W2IrRu [I4/mmm], on the lattice of W2IrCo / DFT-r2SCAN / avg. NN distance rNN: 2.694 Å / average nearest-neighbor distance at the 12-coordinate Ru site: 2.701 Å
In3Ga2P4As [Imm2], -1% biaxial strain in the (001) plane / DD-r2SCANH / theoretical band-gap energy: 1.48 eV
WC-type NbN, -1% strain applied along the [11-20] axis / r2SCAN+D3(BJ) / density of electronic states g(E) within roughly 0.2 eV on either side of the Fermi level: 0.086 states/eV per atom / strain energy: 1.762 meV atom⁻¹ / stress along the uniaxial loading direction (positive for tension): -5.474 GPa
cubic BAs, biaxially strained by +1% in the (110) plane / PET-OMat-S (machine-learned potential) / volume per atom: 14.2 A^3/atom [experimental value: unstrained BAs (F-43m): volume 13.63 Å³/atom (diffraction)]
B2NP [I-42d, tetragonal], -1% strain applied along the [100] axis / DFT-HSE06 / theoretical direct gap Eg,dir: 3.344 eV
Zn3CdSSeTe2 [Cm] / MACE-MPA-0 (machine-learned potential) / Hill shear modulus: 19.90 GPa / E_Hill: 52.43 GPa / ω_max(Γ) of the simulation cell: 253.3 cm⁻¹ / E_mix (ref. Cd4SSeTe2 and Zn4SSeTe2, both I-42m): 4.710 meV atom⁻¹ / isotropic Poisson ratio (VRH): 0.317 / speed of sound (longitudinal, polycrystalline): 3.805 km/s
Ge2Bi2S5 [P-3m1, trigonal] / DFT (LDA) (remark: without LO-TO splitting) / maximum zone-center phonon frequency (no LO-TO splitting): 275 cm⁻¹
Ag2LaSrAs2 [P-3m1, trigonal] / DFT-HSE06 (remark: without LO-TO splitting) / maximum zone-center phonon frequency (no LO-TO splitting): 190 cm⁻¹